Pb$_{4}$Pt$_{4}$PdNi$_{3}$ in #107, (100) in-plane biaxial strain of +1.5% by PBEsol => volume 17.4 A^3/atom
HfN in #194, under uniaxial strain of -2.25% in the [0001] direction by MS-PBEl => volume 11.3 A^3/atom; vs observed: unstrained HfN (Fm-3m): volume = 11.53 Å³/atom (diffraction)
CsNaInBi in R3m by HSE06 => volume 42.5 A^3/atom
chalcopyrite AlCuSe$_{2}$, (100) in-plane biaxial strain of -1.5% by MACE-MPA-0 (machine-learned potential) => volume 22.0 A^3/atom; vs observed: unstrained AlCuSe2 (I-42d): volume = 21.54 Å³/atom (diffraction)
Zn$_{6}$STe$_{5}$ in #156, (10-10) in-plane biaxial strain of +1.5% by HSE06 => volume 27.9 A^3/atom
Zr6Pb2O in P-3m1 by PBEsol => volume 19.9 A^3/atom
Mo$_{5}$Ta$_{2}$ in #12 by OFR2 => volume 16.0 A^3/atom
Gd$_{2}$O$_{3}$ in #194 by LDA+U => volume 15.4 A^3/atom; vs observed: Gd2O3 (Ia-3): volume = 15.80 Å³/atom (293 K, diffraction)
Al$_{8}$Rh$_{5}$Ir in #10, (001) in-plane biaxial strain of +0.75% by PET-OMat-S (machine-learned potential) => volume 15.1 A^3/atom
Cu$_{2}$AgScF$_{8}$ in #82, (001) in-plane biaxial strain of +2.4% by HSE06 => volume 12.8 A^3/atom
FeI$_{3}$ in #148 by vdW-DF-cx => volume 32.3 A^3/atom
Fe$_{2}$NpSi$_{2}$ in #139, (001) in-plane biaxial strain of +4.5% by PBEsol (remark: doubtful) => volume 15.0 A^3/atom